Computed values

Task: estimate the MACE-MPA-0 (machine-learned potential) result for rhombohedral Cr2AlVSe6 in R3, #146 (remark: without LO-TO splitting).
Answer: top zone-centre optical mode 272 1/cm

In experiments on TiC (Fm-3m), the volume is 10.13 Å³/atom (diffraction).
Q: What does MS2 give for zincblende TiC in F-43m, #216?
A: The volume is 13 Å^3/atom.

Q: What does PBEsol+U give for rhombohedral ScGaZnO4 in R3m, #160?
A: The volume is 11 Å^3/atom.

Task: estimate the PBEsol result for orthorhombic MgCuZn in Imma, #74 (+1.6% biaxial strain in the (001) plane).
Answer: near-Fermi-level density of states (DOS, window half-width ≈ 0.2 eV) 0.247 states/eV per atom, strain energy per atom 3.585 meV atom⁻¹ and average in-plane stress (tensile positive) 2.542 GPa

Q: What does PBE give for monoclinic InGa3N4 in Cm, #8?
A: The CBM effective mass is 0.10 m_0.

In the lab, Mg (P63/mmc) shows a bulk modulus of 36 GPa (hcp).
Q: What does EAM (force field) give for hcp Mg?
A: The incompressibility is 36 GPa.

Experiment gives H2CoO2 (β, C6 type, P-3m1) a density of 3.81 g/cm³.
Task: estimate the PBEsol result for H2CoO2 in Cm.
Answer: calculated density 4.256 g cm⁻³, mean nearest-neighbour distance 1.199 angstrom, lattice constant a 5.977 angstrom, b-axis lattice constant 9.438 angstrom, length of lattice vector c 2.920 angstrom and β (conventional cell) 118.3 deg

Task: estimate the PBE result for cubic Cu4OS in P-43m, #215 (-1% uniaxial strain along [111]).
Answer: volume 16 Å^3/atom

Q: What does PBEsol give for orthorhombic PtCu3Al8 in C222, #21 (-1.5% biaxial strain in the (001) plane)?
A: The lattice constant a is 4.834 angstrom, the b-axis lattice constant is 8.355 angstrom, the length of lattice vector c is 8.696 angstrom, the calculated density is 5.688 g cm⁻³, the mean nearest-neighbour distance is 2.514 angstrom and the shortest Pt–neighbor distance in the first coordination shell is 2.417 angstrom.

Task: estimate the PBE result for tetragonal TaMoC2 in P4/mmm, #123.
Answer: near-Fermi-level density of states (DOS, window half-width ≈ 0.2 eV) 0.454 states/eV per atom and mean Fermi speed 6.962 10⁵ m/s

Q: What does SevenNet-l3i5 (machine-learned potential) give for Zn3SeTe2 in Cmc21 (remark: without LO-TO splitting)?
A: The top zone-centre optical mode is 194 1/cm.

Task: estimate the PET-OMat-S (machine-learned potential) result for tetragonal CsV2P2 in I4/mmm, #139 (remark: without LO-TO splitting).
Answer: top zone-centre optical mode 378 1/cm